Calculated properties

We ran DFT-PBEsol on Cd1 Ti4 Zn1 (Pmmn) (remark: without LO-TO splitting) and found that its top optical phonon is 275 cm-1.

When Cu1 Ni1 Pd1 Sn1 (Pmmm) is calculated with DFT-PBEsol (remark: without LO-TO splitting), the top optical phonon is 232 cm-1.

We ran MACE-MPA-0 (machine-learned potential) on H2 Hf1 N2 Ti1 (P4mm) (remark: without LO-TO splitting) and found that its top optical phonon is 1107 cm-1.

When Ag1 Al6 Co6 Ru2 (Fmmm) is calculated with PET-OMat-S (machine-learned potential) (remark: without LO-TO splitting), the top optical phonon is 337 cm-1.

When C2 N2 V3 Zr1 (P-6m2) is calculated with PET-OMat-S (machine-learned potential) (remark: without LO-TO splitting), the top optical phonon is 653 cm-1.

When Cs1 Ge1 N1 (P4/nmm) is calculated with PET-MAD-S 1.6+D3(BJ) (machine-learned potential) (remark: without LO-TO splitting), the top optical phonon is 979 cm-1.

When C1 Ru6 Sc2 (Fm-3m) is calculated with DFT-PBEsol (remark: without LO-TO splitting), the top optical phonon is 512 cm-1.

We ran DFT-r2SCAN on Cd1 Hg1 S1 Te1 (R3m) ((0001) in-plane biaxial strain of +2%, no out-of-plane cell relaxation) (remark: without LO-TO splitting) and found that its top optical phonon is 246 cm-1.

When Li1 Na2 Sb1 Se4 (I-4) is calculated with PET-OMat-S (machine-learned potential) (remark: without LO-TO splitting), the top optical phonon is 371 cm-1.

When C10H10Cl4N2Pt (C2/m) (pressure: 6 GPa) is calculated with r2SCAN+D3(BJ) (remark: without LO-TO splitting), the top optical phonon is 3286 cm-1.

When Al1 Co1 Pt4 Ru2 (P4/mmm) is calculated with PET-OMat-S (machine-learned potential) (remark: not the ground state; without LO-TO splitting), the top optical phonon is 258 cm-1.

When Co6 Hf1 Sn1 (P4/mmm) is calculated with PET-OMat-S (machine-learned potential) (remark: without LO-TO splitting), the top optical phonon is 243 cm-1.

We ran GFN1-xTB (tight binding) on C3 Ti3 V1 (Cmcm) (remark: without LO-TO splitting) and found that its top optical phonon is 601 cm-1.

When Ac2 Bi1 Cs2 Li4 Sb3 (Cm) is calculated with PET-MAD-S 1.6 (machine-learned potential) (remark: without LO-TO splitting), the top optical phonon is 338 cm-1.

We ran PET-OMat-S (machine-learned potential) on Co1 La1 Ni1 Sn2 (P4/nmm) (remark: without LO-TO splitting) and found that its top optical phonon is 218 cm-1.

When Lu1 O2 Rb1 (R-3m) is calculated with DFT-PBEsol (remark: without LO-TO splitting), the top optical phonon is 485 cm-1.

We ran DFT-PBEsol on Hf2OsIn (P4/mmm) (remark: without LO-TO splitting) and found that its top optical phonon is 159 cm-1.

When K2CdSi (Cmcm) is calculated with SevenNet-0 (machine-learned potential) (remark: without LO-TO splitting), the top optical phonon is 282 cm-1.

When Nb2 Rh3 (Immm) is calculated with PET-MAD-S 1.6 (machine-learned potential) (remark: without LO-TO splitting), the top optical phonon is 210 cm-1.

When Co6 Ge3 Ni2 Si1 (P3m1) is calculated with PET-OMat-S (machine-learned potential) (remark: without LO-TO splitting), the top optical phonon is 355 cm-1.

We ran DFT-r2SCAN on Ba1 Bi1 Ca1 (P4/nmm) (remark: without LO-TO splitting) and found that its top optical phonon is 191 cm-1.

When Nb4Ta3Mo2 (P-3m1) is calculated with DFT-PBEsol (remark: without LO-TO splitting), the top optical phonon is 220 cm-1.

When C1 O2 (alpha-C1 O2 (cubic), Pa-3) is measured, the highest zone-centre phonon is 2344 cm⁻¹ (film, 65 K, infrared transmission spectroscopy). When C1 O2 (Pnma) (pressure: 3 GPa) is calculated with rVV10 (remark: without LO-TO splitting), the top optical phonon is 2335 cm-1.

When C10H4Cl4N2O2 (C2/c) (pressure: 1.5 GPa) is calculated with rVV10 (remark: without LO-TO splitting), the top optical phonon is 3112 cm-1.

When Ti2Al3Co3 (R-3m) is calculated with EAM (force field) (remark: without LO-TO splitting), the top optical phonon is 357 cm-1.

When Co3 Nb2 Sn2 (R3m) is calculated with PET-OMat-S (machine-learned potential) (remark: without LO-TO splitting), the top optical phonon is 222 cm-1.

We ran DFT-PBEsol on As2 B3 Ga1 N1 P1 (Cm) (remark: without LO-TO splitting) and found that its top optical phonon is 820 cm-1.

When K2CdH4 (I4/mmm) is calculated with SevenNet-0 (machine-learned potential) (remark: without LO-TO splitting), the top optical phonon is 1176 cm-1.

We ran MACE-MPA-0 (machine-learned potential) on Ir1 Pd4 Ru1 Si3 (Amm2) (remark: without LO-TO splitting) and found that its top optical phonon is 376 cm-1.

We ran PET-OMAD-S (machine-learned potential) on Sr2SnAs2 (Immm) (remark: without LO-TO splitting) and found that its top optical phonon is 203 cm-1.

We ran SevenNet-0+D3(BJ) (machine-learned potential) on La2 Sc1 Se9 Y3 (P3m1) (remark: without LO-TO splitting) and found that its top optical phonon is 198 cm-1.

We ran PET-OMat-S (machine-learned potential) on TiNbN (P4/nmm) (remark: without LO-TO splitting) and found that its top optical phonon is 602 cm-1.